PBE predicts that a freestanding sheet of BN (space group P6̄m2, hexagonal) (4 ML) (remark: doubtful) has a CBM effective mass of 0.52 m_e. r²SCAN predicts that NaLiMnTa₃O₈ (space group R3m, rhombohedral) has a magnetic moment of 0.14 Bohr magnetons per atom. PBEsol predicts that a (110) surface slab of RuIrSi₂ (thickness ≈ 15 Å, Co substituted for the outermost Ru) has an average DOS within approximately ±0.2 eV of the Fermi level of 0.498 states/eV per atom. WC predicts that In substituting for Mg in MgO (space group Fm-3m) (1 in 16) (remark: doubtful: it includes the strain energy of another functional's geometry) has a substitution energy E_sub of 5.44 eV. LDA gives Pt₆NiIrSi₈ (space group Cm, monoclinic) (remark: doubtful: it includes the strain energy of another functional's geometry) an energy relative to the composition-weighted average of Pt₃NiSi₄ and Pt₃IrSi₄ in their Cm forms of 0.884 meV per atom. PBE predicts that the (100) surface of Sc3Pb (space group I4/mmm) (4.3 Å film) has an average DOS within approximately ±0.2 eV of the Fermi level of 2.059 states/eV per atom. SCAN gives a (112̄0)-oriented surface of lonsdaleite Ge (16.2 Å layer with hydrogen surface passivation) (remark: doubtful: it includes the strain energy of another functional's geometry) a surface formation energy with respect to the bulk and H₂ molecules of 0.389 J/m². PBEsol predicts that Li₂NbBiO₆ (space group R3̄, rhombohedral) has an atomic volume of 11.2 Å³ per atom. PBEsol predicts that V₂RuFe (space group P4/mmm, tetragonal) has an E_form of -0.20 eV/atom. PBE gives a (112̄0)-oriented surface of CrSi (space group P6₃/mmc, hexagonal) (6.2 Å slab) (remark: doubtful) an average DOS within approximately ±0.2 eV of the Fermi level of 0.910 states/eV per atom. r²SCAN predicts that the (10-10) surface of PdNi2 (space group P-3m1) (9.1 Å film) has an average DOS within approximately ±0.2 eV of the Fermi level of 0.973 states/eV per atom, a spin polarisation near the Fermi level of -65.27 % and a highest spin moment of any atom of 0.931 μ_B. LDA (VWN) gives a (001)-oriented surface of beta-Sn (8.7 Å slab) (remark: doubtful: it includes the strain energy of another functional's geometry) a γ_surf of 0.70 J/m². Experimentally, Sn (I41/amd) has a mean surface energy of 0.68 J/m² (polycrystal). LDA gives a freestanding sheet of TiHf₂S₆ an IP of 6.27 eV. r²SCAN gives MgIr₂Si (space group Fm3̄m, cubic) a unit-cell edge length a of 5.981 Å. PBE gives a (101̄0)-oriented surface of NiAs-type PdSb (10.6 Å slab) a γ_surf of 0.64 J/m². r²SCAN predicts that NbWTi₂O₈ (space group Cm, monoclinic) has an average DOS within approximately ±0.4 eV of the Fermi level of 0.149 states/eV per atom. PBE gives rutile GeO₂ (space group P4₂/mnm, tetragonal) an E_form of -1.59 eV/atom. In experiments on it, the formation enthalpy is -580.1 kJ/mol (298.15 K). PBE gives a (112̄0)-oriented surface of Ge₂SbAuTe₅ (space group P3m1, trigonal) (6.5 Å slab) an electron affinity (EA) of 4.37 eV. PBEsol predicts that a (010)-oriented surface of InAl₃As₄ (space group Cm, monoclinic) (4.1 Å slab) has a γ_surf of 0.60 J/m². HSE06@PBE predicts that a (112̄0)-oriented surface of MgGeN₂ (space group P3m1, trigonal) (4.8 Å slab) has a calculated direct gap Eg,dir of 2.027 eV. In experiments on MgGeN2 (Pna21), the band gap is 4.28 eV (film, optical transmittance). LDA (VWN) gives the point defect Liᵢ× in alpha-Ga₂O₃ (40-atom host supercell) a calculated maximum gap around the Fermi energy of 2.788 eV and a calculated HOMO-LUMO energy gap ΔEHL of 0.000 eV. In experiments on undoped Ga2O3 (α, corundum, R-3c), the band gap is 5.1 eV. r2SCAN+D3(BJ) predicts that the point defect S_Cd× in alpha-CdSO₄ (24-atom host supercell) has a calculated maximum gap around the Fermi energy of 1.281 eV and a calculated HOMO-LUMO energy gap ΔEHL of 1.024 eV. PBE predicts that the point defect Cr_Fe (next to 6 Fe, 4 Ni and 2 Pt) in Fe₂PtNi (space group P2/m, monoclinic) (1 of 16 replaced) (remark: doubtful) has a unit-cell edge length a of 4.461 Å, a lattice parameter b of 2.672 Å, a lattice constant c of 4.523 Å, an average of the 12 shortest interatomic distances from the doping site of 2.633 Å and a change in cell volume per atom of -0.026 %. PBE predicts that TaSi3C2Ge2 (space group Cm) has an average DOS within approximately ±0.4 eV of the Fermi level of 0.250 states/eV per atom.